Computed values

| formula | space group | observed | method | result |
|---|---|---|---|---|
| YLaCa$_{2}$ | #99 | - | GGA-PBEsol | elastic constant C$_{13}$ 20.16 GPa; elastic constant C$_{33}$ 34.58 GPa; elastic constant C$_{44}$ 18.62 GPa; Drude plasma energy ħω_p averaged over directions 2.328 eV; basal-plane Drude plasma energy ħω_p 2.271 eV; Drude ħω_p (c-axis component) 2.436 eV |
| SnMg$_{2}$SiAs$_{4}$ | #82 | - | BEEF-vdW | elastic constant C$_{13}$ 40.54 GPa; elastic constant C$_{33}$ 66.97 GPa; elastic constant C$_{44}$ 35.34 GPa; ν (Hill average) 0.285; longitudinal wave velocity of the polycrystalline aggregate 4.679 km/s; speed of sound (shear waves, polycrystal) 2.566 km/s |
| Cu$_{2}$RhTi | #123 | - | GGA-PBEsol | elastic constant C$_{13}$ 163.9 GPa; elastic constant C$_{33}$ 231.9 GPa; elastic constant C$_{44}$ 102.3 GPa; Drude plasma energy ħω_p averaged over directions 3.580 eV; basal-plane Drude plasma energy ħω_p 3.866 eV; Drude ħω_p (c-axis component) 2.926 eV |
| Ga$_{2}$Ru$_{3}$Mn | #164 | - | GGA-PBEsol | elastic constant C$_{13}$ 146.6 GPa; elastic constant C$_{33}$ 424.6 GPa; elastic constant C$_{44}$ 108.5 GPa; maximum atom-resolved spin moment 2.625 μB; ν (Hill average) 0.287; longitudinal wave velocity of the polycrystalline aggregate 6.160 km/s |
| Al$_{2}$Se$_{5}$ | #87 | - | r2SCAN meta-GGA | elastic constant C$_{13}$ 14.65 GPa; elastic constant C$_{33}$ 97.80 GPa; elastic constant C$_{44}$ 21.80 GPa; ν (Hill average) 0.129; longitudinal wave velocity of the polycrystalline aggregate 3.664 km/s; speed of sound (shear waves, polycrystal) 2.392 km/s |
| CaFr$_{2}$H$_{4}$ | #139 | - | SOGGA | elastic constant C$_{13}$ 6.55 GPa; elastic constant C$_{33}$ 33.17 GPa; elastic constant C$_{44}$ 7.01 GPa; ν (Hill average) 0.230; longitudinal wave velocity of the polycrystalline aggregate 2.493 km/s; speed of sound (shear waves, polycrystal) 1.477 km/s |
| InAuAg$_{2}$ | #123 | - | r2SCAN meta-GGA | elastic constant C$_{13}$ 82.71 GPa; elastic constant C$_{33}$ 118.0 GPa; elastic constant C$_{44}$ 28.24 GPa; ν (Hill average) 0.402 |
| LiNbO3-type magnesium metasilicate | - | MgSiO3 (Pbca): Poisson's ratio = 0.215 (295 K, Voigt-Reuss-Hill average of measured elastic constants); MgSiO3 (bridgmanite, Pnma): longitudinal speed of sound = 10.94 km/s; MgSiO3 (orthorhombic): transverse speed of sound = 4.864 km/s (single crystal, 298 K, Hill average from single-crystal elastic constants, Brillouin scattering) | GGA-PBEsol | elastic constant C$_{13}$ 117.3 GPa; elastic constant C$_{33}$ 383.1 GPa; elastic constant C$_{44}$ 141.8 GPa; ν (Hill average) 0.236; longitudinal wave velocity of the polycrystalline aggregate 10.45 km/s; speed of sound (shear waves, polycrystal) 6.143 km/s |